Calculated properties

When the aluminum zirconium carbide Al4Zr2C5 (R-3m) (+1.5% biaxial strain in the (10-10) plane) is calculated with MACE-MPA-0 (machine-learned potential), the volume is 12.4 Å³/atom. In experiments on unstrained Al4Zr2C5 (R3m), the volume is 11.86 Å³/atom (diffraction).
When SrBi2PbO6 (R3) is calculated with r²SCAN, the volume is 16.3 Å³/atom.
When RbAgSiCl6 (P312) is calculated with HSE06+BSE, the binding energy of the lowest direct exciton is 1.371 eV, the reflectance at 589 nm is 8.169 % and the refractive index at 589 nm is 1.800.
We ran HSE06 on Mo (Im-3m) and found that its density of states within about 0.2 eV of the Fermi level is 0.427 states/eV per atom and its mean Fermi velocity is 10.15 10⁵ m/s.
We ran r²SCAN on Sb2RuFeO6 (Cm) (-1.5% uniaxial strain along [100]) and found that its longest distance from Ru to its first shell of neighbours is 2.099 Å and its mean transverse strain is 0.431 %.
When the ruthenium indium oxide RuInO4 (P2_1/c) (-1.5% biaxial strain in the (001) plane) is calculated with r²SCAN, the longest distance from O to its first shell of neighbours is 2.144 Å and the strain normal to the (001) plane is 1.353 %.
We ran PET-OMat-S (machine-learned potential) on the Rh-Ni-Cu compound Rh2NiCu5 (C2/m) and found that its volume is 12.5 Å³/atom.
We ran r²SCAN+rVV10 on layered perovskite Sr2MoO4 (I4/mmm) (+1.2% shear strain between [110] and [001]) and found that its calculated band gap is 0.00 eV. When unstrained Sr2MoO4 (I4/mmm) is measured, the band gap is 0 eV (a metal, no gap).